{"compound": "ZnSn2O5", "space_group": "Cmcm, #63", "method": "PBEsol", "E_form [eV per atom]": -1.63}
{"compound": "ordered Cd0.5Zn0.5Te", "space_group": "R3m, #160", "system": "(0001)-plane biaxial strain: -2%", "method": "PET-OMat-S (machine-learned potential)", "lowest optical-branch frequency at the BZ center (negative for an imaginary mode) [cm⁻¹]": 33.86}
{"compound": "L11 CoPt", "system": "at p = 12 GPa", "method": "PET-OMat-S (machine-learned potential)", "volume [A^3/atom]": 12.6, "lab value": "CoPt (P4/mmm) at ambient pressure: volume 13.34 Å³/atom (diffraction)"}
{"compound": "MnP-type NiSi", "space_group": "Pnma", "system": "+0.5% uniaxial strain along [010]", "method": "GFN1-xTB (tight binding)", "remark": "doubtful: it relaxed to a cell whose proportions differ from the given one's by over 8%", "energy relative to the unstrained structure [meV atom⁻¹]": 0.133, "uniaxial stress σ (positive in tension) [GPa]": 0.237}
{"compound": "TaSbS5", "space_group": "I4mm, #107", "method": "PBEsol", "volume [A^3/atom]": 33.0}
{"compound": "ZnS", "space_group": "P63mc, #186", "system": "(0001)-plane biaxial strain: -2%", "method": "Stillinger-Weber (force field)", "energy relative to the unstrained structure [meV atom⁻¹]": 6.560, "avg. in-plane stress (+ = tension) [GPa]": -3.072}
{"compound": "InScO3", "space_group": "P63/mmc, #194", "method": "r2SCAN", "remark": "doubtful: it includes the strain energy of another functional's geometry", "E_form [eV per atom]": -2.79}
{"compound": "Hg3S2Se", "space_group": "I-4m2, #119", "method": "PET-MAD-S 1.6 (machine-learned potential)", "C44 [GPa]": 19.63, "Poisson's ratio νH in the Hill approximation": 0.387, "polycrystalline P-wave velocity [km s⁻¹]": 2.995, "polycrystalline shear wave velocity [km s⁻¹]": 1.287, "θD from elastic constants [K]": 143.7}
{"compound": "ordered W0.375Mo0.625", "space_group": "C2/m, #12", "system": "shear strain of +2.25% between the [001] and [010] directions", "method": "PET-OMAD-S (machine-learned potential)", "energy relative to the unstrained structure [meV atom⁻¹]": 2.748, "shear component of the stress tensor [GPa]": 2.504}
{"compound": "CuCo7", "space_group": "P4/mmm, #123", "method": "PBEsol", "volume [A^3/atom]": 10.5}
{"compound": "SnZrGe2O8", "space_group": "Pmm2, #25", "method": "PBE", "hole effective mass (harmonic mean over directions) [mₑ]": 1.649}
{"compound": "Fe2Co3Ni3", "space_group": "P-4m2, #115", "system": "(001)-plane biaxial strain: +1%", "method": "LDA", "spin polarization around the Fermi energy [%]": -30.51, "maximum spin magnetic moment on a single atom [μB]": 2.578, "energy relative to the unstrained structure [meV atom⁻¹]": 1.599, "avg. in-plane stress (+ = tension) [GPa]": 2.773}
{"compound": "zinc-blende Si0.5Sn0.5", "method": "GFN1-xTB (tight binding)", "volume [A^3/atom]": 27.4}
{"compound": "MgSiN2", "space_group": "P3m1, #156", "method": "GW (G0W0@LDA)", "calculated lowest direct bandgap [eV]": 2.881, "lab value": "MgSiN2 (Pna21): smallest direct gap 6.35 eV (film, optical transmittance)"}
{"compound": "Pd3Cd3P2", "space_group": "Pm", "method": "PBE", "E_form [eV per atom]": -0.23}
{"compound": "GeSiN2O", "space_group": "Cm, #8", "system": "(001)-plane biaxial strain: -1.5%", "method": "HSE06@PBE", "calculated lowest direct bandgap [eV]": 5.552}